First-principles data

| crystal | symmetry | case | theory | remark | result | experiment |
|---|---|---|---|---|---|---|
| Sr2AsI | - | (11-20)-oriented film, about 9 Å thick (on the ordered crystal's own axes), with P for the outermost As | HSEsol | - | ionization potential (IP) 3.8 eV | - |
| Ga5Al3Sb8 | Cm | Si substituting for Al (site 2 of 3), 1 in 6 | DFT-PBEsol | doubtful | ΔE_sub 1.1 eV | - |
| Cu3Au-type Pt3In | - | vanadium at the indium position, 1 in 8 | DFT-r2SCAN | - | length of lattice vector a 3.998 Å; average of the 12 shortest interatomic distances from the doping site 2.746 Å; relative variation of the volume per atom -1.206 % | - |
| YTaN2O | Pmc2_1, orthorhombic | - | r2SCAN+D3(BJ) | - | calculated energy gap 2.8 eV | YTaN2O (alloy, Pnma): band gap 2.1 eV (diffuse reflectance) |
| YFeC | P4_2/mmc, tetragonal | point defect La_{Y}, 1 in 8 | DFT-PBEsol | - | ΔE_sub 0.8 eV | - |
| ordered In0.8Ga0.2As0.2Sb0.8 | I-4m2, tetragonal | - | DFT-r2SCAN | - | E_f -0.3 eV per atom | - |
| GdCoB2 | Cc, monoclinic | - | DFT-HSE06 | - | calculated energy gap 0.0 eV | - |
| Y2Pt5Cu5 | Pmmm, orthorhombic | point defect Pt_{Y}^{0} (6-fold site), 24-atom cell, from the pure elements | DFT-r2SCAN | - | E_form 3.6 eV | - |